DFT results

According to r2SCAN, MgCd₂Zn₅Se₈ (space group P3m1, #156) (remark: doubtful: two programs disagree under PBEsol) has a hole effective mass (harmonic mean over directions) of 0.446 m_0.

At the r2SCAN level, TaRuNi₄ (space group F-43m, #216) shows a DOS within ~0.2 eV of E_F of 0.941 states/eV per atom, a near-E_F spin polarization of -26.25 % and a maximum atom-resolved spin moment of 0.633 μB.

According to PBEsol, Fe₆ZnSi (space group P4/mmm, #123) has a density of 8.097 g/cm³, an average distance from each atom to its closest neighbor of 2.410 angstrom, a cell length a of 3.977 angstrom, a c of 5.557 angstrom and a mean bond length between the Zn site and its 14 nearest neighbours of 2.605 angstrom.

At the r2SCAN0 level, Ag2CrInO4 (space group C2/m) (remark: not the ground state) shows a computed energy gap of 3.18 eV.

According to PET-MAD-S 1.6 (machine-learned potential), In₂PbI₆ (space group R3, #146) has a formation energy per atom of -0.78 eV/atom.

At the r2SCAN level, ScMn2Si2 (space group I4/mmm) (remark: doubtful) shows a lowest q = 0 optical phonon frequency ν_opt (minus sign if imaginary) of 192.1 cm^-1.

At the LDA level, Na₅Li₃S₄ (space group Pm, #6) (remark: doubtful: it includes the strain energy of another functional's geometry) shows an E_mix (ref. Li₂S and Na₂S, both Pnma) of 6.938 meV atom⁻¹.

According to HSE06+BSE, ScSeO₃Cl (space group P2₁/m, #11) has an E_b^exc of the direct-exciton ground state of 1.189 eV, an E_opt (first bright exciton) of 4.599 eV and a refractive index at 589 nm including excitonic effects of 2.043.

At the HSE06 level, TiNiGa (space group P-62m, #189) shows a DOS within ~0.2 eV of E_F of 0.348 states/eV per atom.

At the HSE06 level, L12 Ni₃Ge (space group Pm-3m, #221) (+1.6% [111] uniaxial strain, lateral dimensions fixed) (remark: without LO-TO splitting) shows a highest phonon wavenumber at q = 0 (without LO–TO splitting) of 294 cm^-1.

According to r2SCAN, B₇P₂N₃Sb₂ (space group R3m, #160) has a density of 4.587 g/cm³, an average distance from each atom to its closest neighbor of 1.771 angstrom, a cell length a of 3.129 angstrom, a c of 54.21 angstrom and a mean bond length between the N site and its 4 nearest neighbours of 1.790 angstrom.

According to HSE06, SrZn₂N₂ (space group P-3m1, #164) has a computed direct gap E_g,dir of 1.673 eV. Experimentally, SrZn2N2 (P-3m1) has a band gap of 1.6 eV (powder).